1. RbTa7Mo2N10 (space group P-6m2): DFT-PBEsol bulk modulus 296 GPa
2. Ru47Re8Ca (space group #187): DFT-r2SCAN shear modulus 190 GPa, Young's modulus 478 GPa
3. half-Heusler SnAuSc: DFT-PBEsol volume 22.1 Å³ per atom [measured: volume 22.04 Å³/atom (diffraction)]
4. Ag3Cd2ScSn12Te18 (space group P2/m): DFT-r2SCAN net moment 0.00 μB per atom
5. Ba6Cd2As2S5 (space group R-3m), neutral S vacancy, S-rich: DFT-r2SCAN defect formation energy 4.83 eV
6. ZnY2 (space group #62), compare: mixture: RPBE against the same mixture relaxed again energy in RPBE above the mixture of its competing phases -8 meV per atom
7. CdCs2O2 (space group #139): r2SCAN+rVV10 bulk modulus 28 GPa
8. W2TeSe2S (space group #156): r2SCAN+rVV10 density 8.99 g/cm³, energy above competing phases 47 meV/atom, cohesive energy 5.15 eV/atom
9. AlNi6Nb (space group #194): DFT-r2SCAN volume 11.5 Å³ per atom
10. TaSrOF5 (space group #59): DFT-HSE06 computed band gap 6.16 eV
11. Ca2AuBi (space group P21/m), elements: metals: DFT-r2SCAN energy of the cheapest swap of two unlike atoms 1.44 eV
12. Mg2RhBeB5 (space group Pbam): DFT-r2SCAN energy of formation -0.18 eV per atom